Task: estimate the WC result for YLaAl₂Si₂ (P3̄m1, No. 164).
Answer: heat of formation -0.7 eV atom⁻¹

Experiment gives AgCl (Fm-3m) a volume of 21.33 Å³/atom (diffraction).
Q: What does DFT (r2SCAN) give for silver(I) chloride (P6₃/mmc, No. 194)?
A: The average volume per atom is 21 Å3/atom.

Experiment gives InN (wurtzite, P63mc) a band gap of 0.7 eV (298 K, approximate).
Task: estimate the rSCAN result for rock-salt indium(III) nitride.
Answer: calculated energy gap 0.4 eV

Task: estimate the DFT (r2SCAN) result for SrCaCl4 (Cmmm).
Answer: effective mass of electrons 0.58 m_e

Q: What does DFT (r2SCAN) give for InYO₂ (P6₃/mmc, No. 194) (on the lattice of InBiO2) (remark: without LO-TO splitting)?
A: The highest Γ-point phonon frequency is 503 1/cm.

Q: What does LAK give for Nb₂MoPt (Fm3̄m, No. 225)?
A: The DOS near EF (about ±0.2 eV) is 1.205 states/eV per atom and the mean magnitude of the group velocity on the Fermi surface is 3.347 10⁵ m/s.

Q: What does hybrid DFT (HSE06) give for LiIrTe2 (P-3m1)?
A: The average volume per atom is 22 Å3/atom.

Task: estimate the SG4 result for Sn₄RuP₄ (P1, No. 1).
Answer: average volume per atom 21 Å3/atom